Q: What does rev-vdW-DF2 give for MgIr2Sn2 (No. 13)?
A: The density of states within about 0.4 eV of the Fermi energy is 0.408 states/eV per atom.

Q: What does SevenNet-0 (machine-learned potential) give for a La dopant on a Ba site (La_Ba) in LiBaP (No. 187) (1 in 8)?
A: The substitution energy is -0.4 eV.

Task: estimate the DFT-HSE06 result for CaTi2O4-type magnesium chromite (remark: not the ground state).
Answer: calculated maximum gap around the Fermi energy 3.297 eV, calculated HOMO-LUMO gap 3.297 eV and maximum spin magnetic moment on a single atom 2.582 Bohr magnetons
Experimentally, MgCr2O4 (Fd-3m) has an optical gap of 1.95 eV (nanostructure, diffuse reflectance). Experimentally, MgCr2O4 (phase not stated) has an ordered moment of 2.63 μB (for Cr, 4.2 K).

Q: What does rVV10 give for PtSSe (No. 6)?
A: The volume per atom is 21 Å³ per atom.